Simulation summary

Calculations on PbZrBa$_2$O$_6$ (Fm$\bar{3}$m) (-0.75% biaxial strain in the (111) plane) with PBE0@PBE yield a calculated minimum direct energy gap of 4.812 eV.
With HSE06, we obtain for Lu4Ti3O12 (R-3) a calculated minimum direct energy gap of 4.237 eV.
With mBJ, we obtain for SnGe$_2$O$_6$ (C222) a calculated minimum direct energy gap of 4.661 eV.
Calculations on SiC (P3m1) with PBEsol yield a calculated minimum direct energy gap of 2.284 eV. In experiments on SiC (3C, F-43m), the smallest direct gap is 6.0 eV (298 K).
Calculations on Na$_2$HCl (R$\bar{3}$m) (+1% biaxial strain in the (0001) plane) with LDA yield a calculated minimum direct energy gap of 3.768 eV.
With PBE+U, we obtain for ordered Zr$_{0.25}$Ti$_{0.75}$O$_2$ (P$\bar{4}$m2) (+1.5% uniaxial strain along [110]) a calculated minimum direct energy gap of 2.727 eV.
Calculations on ordered AlP$_{0.5}$As$_{0.5}$ (Cm) with rSCAN yield a calculated minimum direct energy gap of 2.073 eV.
Calculations on HgCdSeTe (R3m) (+3% biaxial strain in the (0001) plane) with LAK (remark: doubtful: the gap is so narrow that the bands may be crossed or inverted) yield a calculated minimum direct energy gap of 0.038 eV.
With GW (G0W0 from PBE), we obtain for LiBaP (P-6m2) a calculated minimum direct energy gap of 1.236 eV.
With GW (G0W0 from PBE), we obtain for zinc-blende BP (F-43m) (-1.5% biaxial strain in the (111) plane) a calculated minimum direct energy gap of 4.076 eV. Experimentally, BP (F-43m) has a smallest direct gap of 4.25 eV (film, photo- and electroreflectance).
Calculations on AlInPSb (Pmm2) with r²SCAN+D3(BJ) yield a calculated minimum direct energy gap of 0.509 eV.
With r²SCAN, we obtain for ordered Cd$_{0.5}$Zn$_{0.5}$O (P3m1) (+1.5% biaxial strain in the (0001) plane) a calculated minimum direct energy gap of 0.283 eV.
Calculations on InGaPAs (P3m1) with LDA yield a calculated minimum direct energy gap of 0.270 eV.
Calculations on Pb$_2$SbTaO$_6$ (Amm2) with HSE06@PBE yield a calculated minimum direct energy gap of 1.680 eV.
With PBE+D3(BJ), we obtain for ordered Mg$_{0.5}$Cd$_{0.5}$S (R$\bar{3}$m) (at 8 GPa) a calculated minimum direct energy gap of 1.711 eV.
Calculations on wurtzite ZnSe with PBE+D4 yield a calculated minimum direct energy gap of 1.406 eV. Measurements on it find a band gap of 2.8 eV (wurtzite, 300 K, direct).
With GW (G0W0 from PBEsol), we obtain for rock-salt LiCl (Fm$\bar{3}$m) a calculated minimum direct energy gap of 9.063 eV. In experiments on it, the band gap is 9.4 eV (NaCl structure).
Calculations on ZnCdMg$_2$O$_4$ (P4/mmm) (+2% biaxial strain in the (110) plane, other dimensions held) with PBE yield a calculated minimum direct energy gap of 1.962 eV.
Calculations on Li$_2$Cs$_2$SiO$_4$ (P$\bar{1}$) with HSE06@PBE yield a calculated minimum direct energy gap of 5.541 eV.
With LDA, we obtain for Al$_3$PAs$_2$ (P3m1) a calculated minimum direct energy gap of 2.007 eV.
With HSE06@PBE, we obtain for Pb$_2$GeSTe$_2$ (P3m1) a calculated minimum direct energy gap of 0.838 eV.
Calculations on Ca$_2$NF (P$\bar{3}$m1) with PBE+D3(BJ) yield a calculated minimum direct energy gap of 1.768 eV.
Calculations on AlPS2Te2 (C2) with HSE06 yield a calculated minimum direct energy gap of 1.052 eV.
Calculations on SnTiBa$_2$O$_6$ (Pmm2) (-2% biaxial strain in the (001) plane) with PBE yield a calculated minimum direct energy gap of 2.573 eV.